Calculated properties

Q: What does LDA give for PbAs2Se2Te2 [R-3m]?
A: The volume per atom is 25.9 Å^3/atom.

Q: What does GFN1-xTB (tight binding) give for Si3CGe2 [P3m1] (-0.5% biaxial strain in the (10-10) plane)?
A: The volume per atom is 20.0 Å^3/atom.

Task: estimate the PBEsol result for YSc2N3 [Immm].
Answer: volume per atom 12.3 Å^3/atom

Q: What does PBEsol give for Pd4GeSi [C2/m]?
A: The volume per atom is 15.6 Å^3/atom.

Q: What does r2SCAN give for Sn2Si4C3Ge3 [Cm] (-2.4% biaxial strain in the (010) plane)?
A: The volume per atom is 16.5 Å^3/atom.

Q: What does PBEsol give for LuAlN2 (lutetium aluminum nitride) [P4/mmm]?
A: The volume per atom is 11.1 Å^3/atom.

Task: estimate the optB88-vdW result for PbSiC2 [R3m].
Answer: volume per atom 14.7 Å^3/atom

Experiment gives unstrained NiFe (P4/mmm) a volume of 11.49 Å³/atom (diffraction).
Task: estimate the PBEsol result for L10 NiFe [P4/mmm] (+1% biaxial strain in the (001) plane).
Answer: volume per atom 10.9 Å^3/atom